{"formula": "tetragonal ZrTaSi", "sg": "P4/nmm", "xc": "DFT (r2SCAN)", "volume [Å³/atom]": 18.2}
{"formula": "rhombohedral GaAl3AsSb3", "sg": "R3m", "case": "under uniaxial strain of -3% in the [1-100] direction", "xc": "TASK", "calculated smallest direct gap [eV]": 1.185}
{"formula": "hexagonal NaScTe2", "sg": "P6_3/mmc", "xc": "hybrid DFT (HSE06)", "calculated band gap [eV]": 1.39, "experimental value": "NaScTe2 (R-3m): band gap = 1.2 eV (powder, optical absorption)"}
{"formula": "monoclinic Zn4Se2STe", "sg": "Pm", "xc": "rVV10", "remark": "doubtful", "hole mass (harmonic mean over directions) [m_e]": 0.308}
{"formula": "rhombohedral InAl4PAs4", "sg": "R3m", "xc": "SevenNet-l3i5 (machine-learned potential)", "volume [Å³/atom]": 24.1}
{"formula": "Pb2Cd3STe4", "sg": "R3m", "xc": "DFT (r2SCAN)", "calculated smallest direct gap [eV]": 1.563}
{"formula": "In4Al3P6As", "sg": "R3m", "xc": "DFT (PBEsol)", "remark": "without LO-TO splitting", "highest zone-center phonon frequency [cm-1]": 444}
{"formula": "monoclinic PbGe2Si5", "sg": "Cm", "case": "fixed Sn2PbSi5 cell", "xc": "PET-MAD-S 1.6 (machine-learned potential)", "lowest optical phonon at the zone centre (negative if imaginary) [cm⁻¹]": 64.92}
{"formula": "tetragonal Ba4AsTe2I", "sg": "I4/mmm", "xc": "DFT (r2SCAN)", "formation energy [eV/atom]": -1.94}
{"formula": "LaH2I", "sg": "R-3m", "case": "+4.5% shear strain between [11-20] and [1-100]", "xc": "PET-MAD-S 1.6+D3(BJ) (machine-learned potential)", "remark": "without LO-TO splitting", "highest zone-center phonon frequency [cm-1]": 1044}
{"formula": "tetragonal BaRu2GeP", "sg": "I4mm", "xc": "PBEsol+DMFT", "calculated band gap [eV]": 0.00}
{"formula": "trigonal Zn3S2Se", "sg": "P31m", "xc": "GLLB-SC", "calculated smallest direct gap [eV]": 3.078}
{"formula": "tetragonal Bi3O4I", "sg": "P4/mmm", "xc": "DFT (LDA)", "hole mass (harmonic mean over directions) [m_e]": 2.748, "shear modulus (Hill average) [GPa]": 39.08, "Young's modulus (Hill average) [GPa]": 99.68, "elastic constant C11 [GPa]": 155.9, "elastic constant C12 [GPa]": 85.15}
{"formula": "tetragonal ordered HgSe0.5Te0.5", "sg": "I-42d", "xc": "DFT (PBEsol)", "bulk modulus [GPa]": 46}
{"formula": "orthorhombic SrPdPt2O6", "sg": "Cmmm", "xc": "SevenNet-0 (machine-learned potential)", "volume [Å³/atom]": 12.9}
{"formula": "cubic LiLuNiSn", "sg": "F-43m", "xc": "DFT (PBEsol)", "remark": "without LO-TO splitting", "highest zone-center phonon frequency [cm-1]": 392}
{"formula": "MgScNO", "sg": "Pmma", "xc": "SCAN", "calculated smallest direct gap [eV]": 2.595}
{"formula": "orthorhombic Sn2Ge3C", "sg": "Imm2", "xc": "AM05", "formation energy [eV/atom]": 0.43}
{"formula": "TaV4Mo3", "sg": "P4/mmm", "xc": "optB88-vdW", "density of states within about 0.2 eV of the Fermi level [states/eV per atom]": 1.056}
{"formula": "tetragonal LaAg3Ga", "sg": "I4mm", "xc": "DFT (PBEsol)", "remark": "without LO-TO splitting", "highest zone-center phonon frequency [cm-1]": 204}
{"formula": "Sn2S3Te", "sg": "Pm", "xc": "optPBE-vdW", "calculated band gap [eV]": 0.00}
{"formula": "cubic CaHe2TiF6", "sg": "Fm-3m", "xc": "DFT (LDA)", "calculated smallest direct gap [eV]": 4.974}
{"formula": "rhombohedral Si3C", "sg": "R-3m", "xc": "BEEF-vdW", "formation energy [eV/atom]": 0.29}
{"formula": "rhombohedral NiSnF6", "sg": "R-3", "case": "under 2.5 GPa", "xc": "WC+U", "net magnetic moment [μB/atom]": 0.25}
{"formula": "monoclinic CuCd2InSe4", "sg": "Cm", "case": "ε_biax = -1% in the (010) plane", "xc": "DFT (r2SCAN)", "remark": "without LO-TO splitting", "highest zone-center phonon frequency [cm-1]": 208}
{"formula": "trigonal dihafnium sulfide", "sg": "P-3m1", "xc": "DFT (PBEsol)", "phonon-limited resistivity at 300 K [μΩ cm]": 22.4}
{"formula": "tetragonal BaLaZr2O6", "sg": "P4/mmm", "case": "fixed BaLaTi2O6 cell", "xc": "vdW-DF-cx", "calculated band gap [eV]": 0.00}
{"formula": "trigonal Ga3AlPAs3", "sg": "P3m1", "case": "ε_biax = +1% in the (0001) plane", "xc": "AM05", "energy relative to the unstrained cell [meV/atom]": 2.116, "mean in-plane stress, positive in tension [GPa]": 1.629}
{"formula": "trigonal BaMgCu2P2", "sg": "P-3m1", "case": "+1% biaxial (11-20) strain at constant perpendicular cell length", "xc": "optB86b-vdW", "density of states within about 0.2 eV of the Fermi level [states/eV per atom]": 0.119}
{"formula": "orthorhombic ZnBiInS4", "sg": "Imma", "xc": "PET-MAD-S 1.6+D3(BJ) (machine-learned potential)", "volume [Å³/atom]": 22.9}
{"formula": "tetragonal GaAlNSb", "sg": "P-4m2", "xc": "LAK", "calculated band gap [eV]": 0.00}
{"formula": "cubic NbRu2Cu", "sg": "Fm-3m", "xc": "DFT (PBEsol)", "volume [Å³/atom]": 13.9}